{"compound": "cubic KTaF₆ (potassium hexafluorotantalate)", "space_group": "No. 225", "method": "DFT (PBEsol)", "remark": "doubtful: two programs disagree under PBEsol", "lowest optical phonon at the zone centre (negative if imaginary) [cm⁻¹]": 15.83}
{"compound": "triclinic BaPtSe₆", "space_group": "No. 2", "method": "GW (G0W0 from HSE06)", "calculated band gap [eV]": 2.2}
{"compound": "Ta5Fe", "space_group": "P4/mmm", "system": "-1.2% biaxial strain in the (100) plane", "method": "r2SCAN+rVV10", "density of states within about 0.2 eV of the Fermi level [states/eV per atom]": 0.855, "spin polarisation near the Fermi level [%]": 5.42, "largest spin moment on one atom [μB]": 1.660, "energy relative to the unstrained cell [meV/atom]": 4.284, "mean in-plane stress, positive in tension [GPa]": -3.176}
{"compound": "MgCu2SiS3Se", "space_group": "Cm", "method": "DFT (PBEsol)", "hole mass (harmonic mean over directions) [m_e]": 0.581, "shear modulus (Hill average) [GPa]": 28.44, "Young's modulus (Hill average) [GPa]": 76.24, "Poisson's ratio (Hill average)": 0.341, "longitudinal speed of sound in a polycrystal [km/s]": 5.511}
{"compound": "trigonal HfS₃Se₇Ti₄", "space_group": "No. 156", "method": "rVV10", "lowest optical phonon at the zone centre (negative if imaginary) [cm⁻¹]": 14.71}
{"compound": "Cs2CuPbF6", "space_group": "Fm-3m", "method": "DFT (PBEsol)", "calculated band gap [eV]": 0.0}
{"compound": "trigonal AsCsKNa", "space_group": "No. 164", "method": "DFT-LDA", "volume [Å³/atom]": 33}
{"compound": "In", "space_group": "I4/mmm", "system": "-1.5% biaxial strain in the (100) plane", "method": "rev-vdW-DF2", "volume [Å³/atom]": 26, "experiment": "unstrained In (I4/mmm): volume = 26.14 Å³/atom (diffraction)"}
{"compound": "tetragonal C₄GePb₅", "space_group": "No. 119", "system": "(001) in-plane biaxial strain of -0.5%", "method": "r2SCAN meta-GGA", "remark": "without LO-TO splitting", "top optical phonon [cm-1]": 515}
{"compound": "tetragonal AsGa₄NP₂", "space_group": "No. 121", "system": "shear strain of +3.6% between the [110] and [001] directions", "method": "HSE06 hybrid DFT", "remark": "without LO-TO splitting", "top optical phonon [cm-1]": 560}
{"compound": "VPd", "space_group": "P4/nmm", "method": "DFT-LDA", "volume [Å³/atom]": 13}
{"compound": "CuAgCdGeTe4", "space_group": "I-4", "method": "DFT-LDA", "volume [Å³/atom]": 29}
{"compound": "Au2In2BiSb", "space_group": "P-4m2", "system": "+3% biaxial strain in the (001) plane", "method": "r2SCAN meta-GGA", "volume [Å³/atom]": 26}
{"compound": "trigonal PtS₆Sn₂", "space_group": "No. 164", "method": "r2SCAN+rVV10", "lowest optical phonon at the zone centre (negative if imaginary) [cm⁻¹]": 23.60}
{"compound": "orthorhombic BeMn₂O₃", "space_group": "No. 44", "method": "r2SCAN meta-GGA", "remark": "not the ground state", "density [g/cm³]": 4.245, "mean distance to the nearest neighbour [Å]": 1.794, "lattice constant a [Å]": 3.053, "lattice constant b [Å]": 9.480, "lattice constant c [Å]": 4.511, "mean distance from the Mn site to its 4 nearest neighbours [Å]": 2.048}
{"compound": "orthorhombic F₆NO₂Pd", "space_group": "No. 65", "system": "P = 1.5 GPa", "method": "HSE06+D3(BJ)", "lowest optical phonon at the zone centre (negative if imaginary) [cm⁻¹]": -533.6}
{"compound": "cubic CuMgRhY", "space_group": "No. 216", "method": "LAK", "density of states within about 0.2 eV of the Fermi level [states/eV per atom]": 0.610, "mean Fermi velocity [10⁵ m/s]": 5.588}
{"compound": "trigonal AlAs₂Ga₂P", "space_group": "No. 156", "system": "P = 4 GPa", "method": "DFT (PBEsol)", "change in volume [%]": -4.633}
{"compound": "orthorhombic HfO₄Sn", "space_group": "No. 30", "method": "r2SCAN meta-GGA", "highest zone-centre vibration of the computed cell [cm⁻¹]": 766.1, "energy of mixing from SnO2 and HfO2 in the Pbcn structure [meV/atom]": 13.85}
{"compound": "Al4AsS3", "space_group": "I4/mmm", "method": "SCAN+rVV10", "volume [Å³/atom]": 17}
{"compound": "monoclinic MgMn₃STe₃", "space_group": "No. 5", "method": "r2SCAN meta-GGA", "volume [Å³/atom]": 29}
{"compound": "monoclinic BaCl₃S₃Sr₂Tl₃", "space_group": "No. 8", "system": "(001) biaxial strain, ε_∥ = +2%, ε_⊥ = 0", "method": "r2SCAN meta-GGA", "remark": "without LO-TO splitting", "top optical phonon [cm-1]": 212}
{"compound": "MgScPt", "space_group": "Cmcm", "system": "-4.5% biaxial strain in the (001) plane", "method": "BEEF-vdW", "density of states within about 0.2 eV of the Fermi level [states/eV per atom]": 0.666, "energy relative to the unstrained cell [meV/atom]": 41.13, "mean in-plane stress, positive in tension [GPa]": -7.865}
{"compound": "Cs2Na2SeTe", "space_group": "P4mm", "method": "DFT (PBEsol)", "static permittivity": 9}
{"compound": "alpha-NbPd₃", "system": "(110) biaxial strain, ε_∥ = -1.5%, ε_⊥ = 0", "method": "optB86b-vdW", "calculated band gap [eV]": 0.0}
{"compound": "TiNb2TaC3", "space_group": "R3m", "method": "optB86b-vdW", "density of states within about 0.2 eV of the Fermi level [states/eV per atom]": 0.518}
{"compound": "tetragonal BaSb₂O₆ (barium antimonate)", "space_group": "No. 123", "system": "(001) in-plane biaxial strain of +1%", "method": "PET-OMAD-S (machine-learned potential)", "volume [Å³/atom]": 14, "experiment": "unstrained BaSb2O6 (P-31m): volume = 15.59 Å³/atom (294 K, diffraction)"}
{"compound": "tetragonal BaLaNiO₄", "space_group": "No. 107", "method": "r2SCAN meta-GGA", "density of states within about 0.2 eV of the Fermi level [states/eV per atom]": 0.162}
{"compound": "Nb2Ru3In", "space_group": "P4/mmm", "method": "DFT (PBEsol)", "bulk modulus [GPa]": 221}
{"compound": "CaLa2Co2", "space_group": "P2/m", "method": "MACE-MPA-0 (machine-learned potential)", "remark": "doubtful: it relaxed to a cell whose proportions differ from the given one's by over 8%", "volume [Å³/atom]": 27}
{"compound": "rhombohedral AgAuF₆", "space_group": "No. 148", "method": "HSE06 hybrid DFT", "calculated smallest direct gap [eV]": 2.644}
{"compound": "monoclinic CaFeOS", "space_group": "No. 4", "system": "(100) in-plane biaxial strain of +2.4%", "method": "PBEsol+SOC", "largest spin moment on one atom [μB]": 3.211, "largest orbital moment on one atom, in size [μB]": 0.112}